FeNaBr4 [P2_12_12_1] by r2SCAN+rVV10 → density 3.70 g/cm³, energy above competing phases -2 meV/atom, cohesive energy 3.05 eV/atom
AuLu16Li15O32 [Cm] by HSE06 hybrid DFT → magnetic moment 0.00 μB/atom
NaRbO [P4/nmm], ion: Na, by: vacancy by the learned potential PET-MAD (on structures that it relaxed and DFT didn't) → migration barrier for Na by vacancies, by a learned potential 0.40 eV
Pt5Pd2Gd2 [C2/m] by r2SCAN meta-GGA → formation energy -0.87 eV/atom
ZnSiP2 [P-4m2] by HSEsol → magnetic moment 0.00 μB/atom
CuRbH2 [Fd-3m] by r2SCAN meta-GGA → density 4.29 g/cm³, cohesive energy 2.46 eV/atom
Ta3SI4Br3 [P3m1] by r2SCAN+D3 → formation energy -0.80 eV/atom
Sn2LuLaLi2 [P-3m1] by r2SCAN meta-GGA → bulk modulus 54 GPa
V2Ni5O10 [C2/m] by r2SCAN+rVV10 → density 5.58 g/cm³, cohesive energy 5.34 eV/atom
Ag2Mg4La3 [P-62m] by r2SCAN meta-GGA → magnetic moment 0.00 μB/atom
FeRb3S3 [P2_1/c] by r2SCAN+rVV10 → density 3.28 g/cm³, energy above competing phases -22 meV/atom, cohesive energy 3.57 eV/atom
RuTa2B2 [P4/mbm] by r2SCAN meta-GGA → volume 11.8 Å³/atom
Al3Os4Ta5Li4 [I-42m] by DFT (PBE) → formation energy -0.34 eV/atom
CsMnF4 [P4/mbm] by r2SCAN+rVV10 → calculated band gap 1.25 eV
wolframite-type ReMnO4 [P2/c] by r2SCAN+rVV10 → formation energy -1.86 eV/atom
TaEuBa2O6 [I4/m] by r2SCAN meta-GGA → formation energy -3.27 eV/atom
ZrHfN2 [R-3m] by r2SCAN meta-GGA → volume 11.8 Å³/atom
Fe5CaO8 [I-4m2] by r2SCAN+U → volume 11.6 Å³/atom
sodium hydrogen selenide [Cc] by Slack's formula on r2SCAN's elastic constants → lattice thermal conductivity at 300 K by Slack's formula 0.0 W/(m K)
Cs2ZnSiO4 [Imm2] by r2SCANh → formation energy -2.24 eV/atom
RaP2F12 [P-3m1] by r2SCAN+rVV10 → calculated least direct gap 8.32 eV
Sn4Ir3Sr [P4/mmm] by r2SCAN meta-GGA → bulk modulus 120 GPa
Cr6NiPt [Pm-3] by r2SCAN meta-GGA → largest atomic moment 2.39 μB, magnetisation 0.00 T, size of the spin polarisation at Fermi level 0.0 %, lead of parallel spins over the best other order -306 meV per magnetic atom
SrBr2·2H2O [C2/m] by diffusion Monte Carlo on cohesion (with LDA's fixed nodes) → cohesive energy by diffusion Monte Carlo 3.69 eV per atom
Ni6FeMo [P-6m2] by r2SCAN meta-GGA → largest atomic moment 3.34 μB, magnetisation 0.79 T, size of the spin polarisation at Fermi level 8 %, lead of parallel spins over the best other order 17 meV per magnetic atom
ZnTi6Ge [Fm-3m] by r2SCAN meta-GGA → formation energy -0.29 eV/atom
SnAgMgLi [F-43m] by r2SCAN meta-GGA → formation energy -0.25 eV/atom
Mn5VO8 [C2/m] by r2SCAN+U → calculated least direct gap 0.68 eV
V4HO5 [P2/c] by r2SCAN+U → largest atomic moment 1.73 μB, magnetisation 0.00 T, lead of parallel spins over the best other order -35 meV per magnetic atom
NiY2BaO5 [Immm] by r2SCAN meta-GGA → bulk modulus 146 GPa
ReP2O7 [Pnnm] by r2SCAN meta-GGA → magnetic moment 0.00 μB/atom
KCrF3 [Pm-3m] by r2SCAN meta-GGA → volume 14.1 Å³/atom [lab value: KCrF3 (I4/mcm): volume 14.69 Å³/atom (diffraction)]